DFT results

1. kotulskite (palladium monotelluride) [P63/mmc, no. 194]: PBE atomic volume 22.6 Å³/atom [measured: volume = 21.17 Å³/atom (diffraction)]